Computed values

MgZnO2 [Pmn21] | SevenNet-0 (machine-learned potential) | energy relative to the Pmc21 order -3.231 meV/atom
H<sub>4</sub>NF [P6<sub>3</sub>mc] | CHGNet 0.3.0+D3(BJ) (machine-learned potential) | volume 10.0 Å³ per atom [experimental value: volume 10.17 Å³/atom (diffraction)]